First-principles data

## Sc₂AsO₂ (space group I4/mmm, no. 139)
HSE06 results
single-crystal elastic constant C33: 171.8 GPa
single-crystal elastic constant C44: 6.67 GPa
Poisson's ratio νH in the Hill approximation: 0.378

## Y4Ru3In (space group P4/mmm)
PET-OMat-S (machine-learned potential) results
single-crystal elastic constant C44: 37.39 GPa
Poisson's ratio νH in the Hill approximation: 0.322
longitudinal acoustic velocity (polycrystalline average): 4.386 km s⁻¹
transverse sound velocity vt of the polycrystalline aggregate: 2.248 km s⁻¹
elastic-constant Debye temperature TD: 270.2 K

## MoNbW₂C₂ (space group Pm, no. 6)
PBEsol results
longitudinal acoustic velocity (polycrystalline average): 6.393 km s⁻¹
transverse sound velocity vt of the polycrystalline aggregate: 3.621 km s⁻¹
elastic-constant Debye temperature TD: 514.7 K

## RbSnP (space group R3m, no. 160)
MACE-MPA-0 (machine-learned potential) results
G_Hill: 19.90 GPa
isotropic Young's modulus in the Voigt–Reuss–Hill (VRH) scheme: 49.38 GPa
single-crystal elastic constant C11: 58.87 GPa
single-crystal elastic constant C12: 15.70 GPa
single-crystal elastic constant C13: 18.36 GPa
single-crystal elastic constant C33: 63.78 GPa

## TaTiNbAu (space group P4mm, no. 99), lattice fixed to that of HfTiNbAu
PBEsol results
calculated band gap: 0.00 eV

## Bi2Sb2SSeTe4 (space group Cm), -2% uniaxial strain along [001]
r2SCAN+D3(BJ) results
unit cell dimension a: 20.42 Å
unit-cell edge length b: 4.262 Å
c-axis lattice parameter: 7.194 Å
calculated density: 6.867 g/cc
mean nearest-neighbour distance: 2.901 Å
smallest first-neighbour distance of sulfur: 2.569 Å

## Ba₄Tl₃InSb₄ (space group Cm, no. 8)
r2SCAN results
average volume per atom: 38.8 Å³/atom

## HfZrPtTe6 (space group Cm)
optB88-vdW results
remark: doubtful: it includes the strain energy of another functional's geometry
formation energy from the elements: -0.63 eV/atom

## NaAsTi2O6 (space group C2/m)
MACE-MPA-0 (machine-learned potential) results
remark: without LO-TO splitting
top zone-centre optical mode: 760 cm-1

## quaternary Heusler CrFeCoGe (space group F4̄3m, no. 216)
PBEsol+DMFT results
largest paramagnetic-state d-shell local moment at long times: 2.346 Bohr magnetons
largest unscreened (instantaneous) d-shell local moment: 2.880 Bohr magnetons

## HfTaSi₂O₇ (space group C2, no. 5)
HSE06 results
average volume per atom: 11.8 Å³/atom

## Na2Ag2ThS4 (space group C2/m)
r2SCAN results
calculated density: 4.954 g/cc
mean nearest-neighbour distance: 2.649 Å
unit cell dimension a: 15.14 Å
unit-cell edge length b: 4.100 Å
c-axis lattice parameter: 7.658 Å
∠(a, c) of the conventional cell: 118.7 deg

## Zn₃AgCu₂ (space group P4/mmm, no. 123)
HISS+SOC results
remark: doubtful: it relaxed to a cell whose proportions differ from the given one's by over 8%
calculated band gap: 0.00 eV

## CdAu₂GeS₂Se₂ (space group C2, no. 5)
HSE06 results
calculated Eg (direct): 2.050 eV

## Mn₃PdPt₂Ni₆ (space group C2/m, no. 12)
r2SCAN results
calculated density: 11.19 g/cc
mean nearest-neighbour distance: 2.599 Å
unit cell dimension a: 9.006 Å
unit-cell edge length b: 5.228 Å
c-axis lattice parameter: 6.389 Å
∠(a, c) of the conventional cell: 90.38 deg

## NbTa2C2 (space group R-3m)
MACE-MPA-0 (machine-learned potential) results
bulk modulus K: 307 GPa

## MoAs₂ (space group C2/m, no. 12), at a pressure of 20 GPa
r2SCAN results
d_max from Mo to its first coordination shell: 3.179 Å
relative change in volume ΔV/V0: -10.01 %

## LiCaYF6 (space group P3)
PBEsol results
bulk modulus K: 84 GPa

## Y2ZrScP2 (space group Immm)
PBEsol results
bulk modulus K: 99 GPa

## Hf₂InN (space group P6₃/mmc, no. 194), +2% (112̄0) biaxial strain
HSE06 results
calculated band gap: 0.00 eV

## CaPbSO₆ (space group P312, no. 149)
MACE-MPA-0+D3(BJ) (machine-learned potential) results
remark: without LO-TO splitting
top zone-centre optical mode: 639 cm-1

## Ca2V2O7 (space group C2/m)
PBEsol results
ε(0): 9.5

## ScAsO₄ (space group Pbcn, no. 60)
SevenNet-0 (machine-learned potential) results
bulk modulus K: 141 GPa

## SrCu2SiS4 (space group I-42m), +1.2% biaxial strain in the (001) plane
r2SCAN+D3(BJ)-ATM results
ε(0): 10.2

## Lu2BiSbO6 (space group R3), +0.5% biaxial strain in the (0001) plane
r2SCAN results
remark: doubtful; without LO-TO splitting
top zone-centre optical mode: 702 cm-1

## ordered Ga₀.₂Al₀.₈N (space group Imm2, no. 44)
PET-MAD-S 1.6 (machine-learned potential) results
remark: without LO-TO splitting
top zone-centre optical mode: 798 cm-1

## As₄Se₃ (space group R3̄m, no. 166)
rVV10 results
remark: without LO-TO splitting
top zone-centre optical mode: 252 cm-1

## ThCr2Si2-type LaCo₂P₂
r2SCAN results
unit cell dimension a: 3.804 Å
c-axis lattice parameter: 11.02 Å
calculated density: 6.639 g/cc
mean nearest-neighbour distance: 2.391 Å
smallest first-neighbour distance of phosphorus: 2.200 Å
d_max from P to its first coordination shell: 2.200 Å
experiment: a = 3.815, c = 11.04 Å

## CuYGe (space group P6₃mc, no. 186)
r2SCAN results
remark: doubtful
lowest optical phonon frequency at Γ (imaginary shown as negative): 27.67 cm-1

## Ca₄TeSI₂ (space group P2/m, no. 10)
r2SCAN+D3(BJ)-ATM+SOC results
average volume per atom: 29.5 Å³/atom

## Mg₂Sc₂Ni (space group Fmmm, no. 69)
HSE12s results
calculated band gap: 0.00 eV

## Sr₂TlTaO₆ (space group Fm3̄m, no. 225)
r2SCAN results
unit cell dimension a: 8.311 Å
calculated density: 7.597 g/cc
mean nearest-neighbour distance: 2.184 Å
mean Sr–neighbor distance (12 nearest neighbors): 2.940 Å